Calculated properties

Task: estimate the DFT-LDA result for Fe5Ge3 in Im-3m.
Answer: calculated band gap 0.00 eV

Task: estimate the HISS+SOC result for In4Ga2SbP5 in C2, no. 5.
Answer: calculated band gap 1.35 eV

Task: estimate the HSE12s result for SrPdIn4 in Cmcm, no. 63.
Answer: calculated band gap 0.00 eV

Task: estimate the r²SCAN+SOC result for the Mg4Au3Ga (110) surface in P4/mmm, no. 123 (slab thickness = 6.9 Å).
Answer: calculated band gap 0.00 eV

Experimentally, TiO2 (Pbcn) has a band gap of 3.18 eV (powder, nanostructure, valence-loss EELS and UV-VIS diffuse reflectance).
Q: What does GGA-PBEsol give for the α-PbO2-type TiO2 (110) surface (slab thickness = 10.5 Å)?
A: The calculated band gap is 2.64 eV.

Task: estimate the BEEF-vdW result for Fe2TlS2 in I4/mmm, no. 139.
Answer: calculated band gap 0.00 eV

Task: estimate the TM result for the Na2HgSnSe4 (100) surface in I-4, no. 82 (slab thickness = 6.7 Å).
Answer: calculated band gap 2.29 eV

Q: What does HSE06 hybrid DFT give for the Co4Ni5 (001) surface in I4/mmm, no. 139 (slab thickness = 5.2 Å)?
A: The calculated band gap is 0.00 eV.

Q: What does r2SCAN meta-GGA give for AuSeO4 in I-4, no. 82?
A: The calculated band gap is 0.00 eV.

Task: estimate the M08-SO result for KRb2Tl3I6 in C2/m.
Answer: calculated band gap 5.36 eV

Q: What does HSE06 hybrid DFT give for ZrV2Ga4 in I4/mmm, no. 139?
A: The calculated band gap is 0.00 eV.

Task: estimate the HSE12 result for Mn5ZnGa2 in I4/mmm, no. 139.
Answer: calculated band gap 0.00 eV